Simulation summary

tetragonal potassium bismuth zirconium oxide KBiZr2O6 in P4/mmm | HSE06@PBE | calculated minimum direct energy gap: 4.153 eV
tetragonal tin tungsten oxide SnWO5 in I4mm | DFT-LDA | electron effective mass m*: 1.34 m₀
Ti2CCl2 MXene | DFT-LDA | volume: 14.5 Å^3/atom
orthorhombic ordered W0.5Mo0.5 in Cmmm, ε_[001] = +1.6%, uniaxial | TPSS | N(E) within ~0.2 eV of E_F: 0.542 states/eV per atom | average Fermi velocity: 7.667 10⁵ m/s
rhombohedral strontium magnesium selenide SrMgSe2 in R-3m, +1.5% isotropic strain within the (0001) plane | DFT (PBEsol) | strain along the (0001) plane normal: -1.142 %
trigonal Ge2VSbS5 in P3m1 | rVV10 | net spin moment: 0.22 Bohr magnetons per atom
rhombohedral bismuth lanthanum oxide BiLaO3 in R3c | DFT (PBEsol) | calculated minimum direct energy gap: 3.278 eV
NiAs-type ScTe, +3% isotropic strain within the (0001) plane | AM05 (remark: doubtful) | average Fermi velocity: 3.439 10⁵ m/s
monoclinic platinum palladium selenide PtPdSe4 in P2_1/c, +1% isotropic strain within the (001) plane | rev-vdW-DF2 (remark: doubtful) | strain energy per atom: 1.881 meV atom⁻¹
tetragonal intermetallic Fe2CoPd in P4/mmm | EAM (force field) | stiffness matrix element C44: 82.95 GPa | polycrystalline Poisson's ratio ν (Hill average): 0.357 | polycrystalline longitudinal sound velocity: 4.932 km/s | polycrystalline transverse sound velocity: 2.328 km/s | θ_D from elastic constants: 336.1 K
monoclinic HfZrCN in Pm, ε_[010] = -1%, uniaxial | DFT (PBEsol) | lattice constant a: 5.622 angstrom | unit cell dimension b: 3.211 angstrom | unit-cell parameter c: 10.78 angstrom | density ρ: 10.25 g/cc | mean nearest-neighbor separation: 2.266 angstrom | shortest C nearest-neighbour distance: 2.264 angstrom
orthorhombic Sn2AsBr in Pmn2_1, (010) biaxial strain, ε_∥ = +2%, ε_⊥ = 0 | DFT-LDA | calculated minimum direct energy gap: 0.762 eV
Ag2CoSnO4 in C2/m, spins ferromagnetic | DFT-LDA | calculated band gap: 0.00 eV
monoclinic ordered Sn0.125Si0.875 in Pm, +1% isotropic strain within the (001) plane | RPBE | calculated minimum direct energy gap: 0.192 eV
4H-Ag in P63/mmc, started as P63/mmc | DFT (PBE) | density ρ: 10.04 g/cc | mean nearest-neighbor separation: 2.919 angstrom | lattice constant a: 2.919 angstrom | unit-cell parameter c: 9.669 angstrom | minimum distance from Ag to any other atom: 2.919 angstrom; vs expt.: a = 2.886, c = 10 Å (diffraction); Ag (cubic, Fm-3m): density 10.49 g/cm³
AuCuO4Cl2, atomically thin sheet | HSE06 hybrid DFT | calculated minimum direct energy gap: 1.831 eV
tetragonal calcium titanium oxide CaTiO3 in P4mm | HSE06+D3(BJ) | calculated band gap: 3.76 eV; vs expt.: CaTiO3 (orthorhombic, Pnma): band gap 3.6 eV
monoclinic yttrium niobium oxide YNbO4 in P2_1, pressure: 6 GPa | HSE06 hybrid DFT | calculated band gap: 3.85 eV; vs expt.: YNbO4 (C2/c) at ambient pressure: optical gap 4.3 eV (luminescence excitation spectrum)
monoclinic AlInGa4P4As2 in Cm | r2SCAN meta-GGA | calculated minimum direct energy gap: 1.762 eV
tetragonal strontium ruthenium tin oxide Sr2RuSnO6 in I4/m, (100) biaxial strain, ε_∥ = +1%, ε_⊥ = 0 | MACE-MPA-0 (machine-learned potential) (remark: not the ground state) | strain energy per atom: 2.670 meV atom⁻¹ | average of the two in-plane principal stresses (tension taken as positive): 3.147 GPa
CoS in P4/nmm, on the lattice of FeS | PBE+D3(BJ) | N(E) within ~0.2 eV of E_F: 0.849 states/eV per atom | average Fermi velocity: 2.944 10⁵ m/s | spin polarisation in the vicinity of the Fermi level: 38.42 % | maximum atom-resolved spin moment: 0.361 Bohr magnetons | free-carrier plasma energy averaged over all directions: 3.970 eV | ab-plane unscreened plasma frequency: 4.745 eV
tetragonal ZrSiO4 in P4/mmm | PBE+D3(BJ)-ATM | ΔE_f: -2.34 eV atom⁻¹; vs expt.: ZrSiO4 (phase not stated): formation enthalpy -3.5147 eV/atom (298 K)
Ge2HfN4 in Pm | DFT (PBEsol) (remark: doubtful) | hole conductivity effective mass (directional harmonic mean): 1.326 m₀
HfSi3C4 in P3m1 | HSE06 hybrid DFT | calculated band gap: 1.58 eV